DFT results

Q: What does LDA give for IrPTe (P2₁3)?
A: The theoretical VBM–CBM gap is 0.71 eV.

Q: What does HSE06 give for Zr₂Cu₂Ag₂InAl (P4̄m2) (on the lattice of Zr2Pd2Ag2InAl)?
A: The theoretical VBM–CBM gap is 0.00 eV.

Task: estimate the GW (G0W0 from r²SCAN) result for NaIrTe₂ (R3m).
Answer: theoretical VBM–CBM gap 1.16 eV

Q: What does HSE06 give for ZnSiN₂ (R3m) (+2.25% shear strain between [1-100] and [0001])?
A: The theoretical VBM–CBM gap is 2.02 eV.

Task: estimate the DD-RSH-CAM result for MgGa2Se2Te2 (C2).
Answer: theoretical VBM–CBM gap 2.62 eV

Task: estimate the rSCAN result for NaCl.
Answer: theoretical VBM–CBM gap 6.03 eV
In the lab, it shows a band gap of 8.6 eV (298 K).

Q: What does HSE06 give for GeC (P6̄m2) (-2% biaxial strain in the (0001) plane)?
A: The theoretical VBM–CBM gap is 1.13 eV.

Q: What does HISS give for ZnCdSSe (Cm) (+1% biaxial strain in the (001) plane, other dimensions held)?
A: The theoretical VBM–CBM gap is 2.50 eV.
In experiments on Cd0.5Zn0.5S0.5Se0.5 (wurtzite, P63mc), the band gap is 2.45 eV (film, 300 K, optical transmission).

Task: estimate the LAK result for Mg3ZnO4 (C2/m) (at 6 GPa).
Answer: theoretical VBM–CBM gap 4.60 eV

Task: estimate the r2SCAN result for Cd₃N₂ (P3̄m1) (on the lattice of Ca3N2).
Answer: theoretical VBM–CBM gap 0.00 eV

Q: What does HSE06 give for Sn4SeS3 (Cm)?
A: The theoretical VBM–CBM gap is 1.14 eV.
Experiment gives SnS0.75Se0.25 (alloy, orthorhombic, Pnma) a smallest direct gap of 1.2 eV (film, UV-Vis transmission).

Task: estimate the HSE06 result for ReSi (P2₁3).
Answer: theoretical VBM–CBM gap 0.00 eV
As measured, it has a band gap of 0 eV (FeSi type, a metal, no gap).

Q: What does PBEsol give for HfPtNiSi₂ (I4̄m2)?
A: The theoretical VBM–CBM gap is 0.00 eV.

Task: estimate the HSE06 result for Sn₃S₃Se₂Te (P3m1).
Answer: theoretical VBM–CBM gap 0.00 eV

Q: What does AM05 give for ScCdInO₄ (R3m)?
A: The theoretical VBM–CBM gap is 1.28 eV.

Task: estimate the HSE06 result for TiVB₄ (P6/mmm) (2 + 2 superlattice).
Answer: theoretical VBM–CBM gap 0.00 eV

Task: estimate the HISS result for La₂Rh₂Ag (P2/m).
Answer: theoretical VBM–CBM gap 0.00 eV

Task: estimate the optB88-vdW result for Cs₄ClBr₃ (Pm3̄m) (on the lattice of Fr4ClBr3).
Answer: theoretical VBM–CBM gap 4.20 eV

Q: What does HSE06 give for HfNbSi (Ima2)?
A: The theoretical VBM–CBM gap is 0.00 eV.

Q: What does HSE06 give for Ruddlesden-Popper Sr₂TiO₄ (I4/mmm) (+0.75% shear strain between [001] and [110])?
A: The theoretical VBM–CBM gap is 3.49 eV.
Measurements on unstrained Sr2TiO4 (I4/mmm) find a band gap of 3.5 eV (powder, UV-Vis against BaSO4).

Q: What does GW (G0W0 from r²SCAN) give for B₂NP (P4̄m2) (+3% biaxial strain in the (110) plane, other dimensions held)?
A: The theoretical VBM–CBM gap is 2.16 eV.

Task: estimate the PBEsol result for Ga₄Al₂As₃P₃ (P3m1).
Answer: theoretical VBM–CBM gap 0.98 eV

Task: estimate the HSE06 result for KLiB2O4 (I-4).
Answer: theoretical VBM–CBM gap 7.71 eV

Task: estimate the HSE06 result for YInSc2Te2 (P4mm) (+1.6% biaxial strain in the (001) plane).
Answer: theoretical VBM–CBM gap 0.00 eV

Task: estimate the r2SCAN result for Cu₃Ni₄Ge₂ (P3̄m1).
Answer: theoretical VBM–CBM gap 0.00 eV

Q: What does B1WC give for Ga₂AsSb (P4̄m2) (+2.25% biaxial strain in the (001) plane)?
A: The theoretical VBM–CBM gap is 0.47 eV.
As measured, unstrained GaAs0.5Sb0.5 (alloy, F-43m) has a band gap of 0.81 eV.

Q: What does HSE06 give for ZrRh₅ (P2/m)?
A: The theoretical VBM–CBM gap is 0.00 eV.

Q: What does HSE06 give for In₃B₂As₄Sb (R3m) (on the lattice of Ga3B2As4Sb)?
A: The theoretical VBM–CBM gap is 0.00 eV.

Task: estimate the HSE06 result for Hf₂AlN (P6₃/mmc) (on the lattice of Ti2AlN).
Answer: theoretical VBM–CBM gap 0.00 eV

Task: estimate the HLE17 result for SiC (Imm2) (+2.25% biaxial strain in the (010) plane).
Answer: theoretical VBM–CBM gap 1.34 eV
Experimentally, unstrained SiC (4H, P63mc) has a band gap of 3.27 eV.

Task: estimate the SOGGA result for BeHg₃TeS₃ (R3m).
Answer: theoretical VBM–CBM gap 0.41 eV

Q: What does LDA give for RbPtO₆I (P312)?
A: The theoretical VBM–CBM gap is 1.98 eV.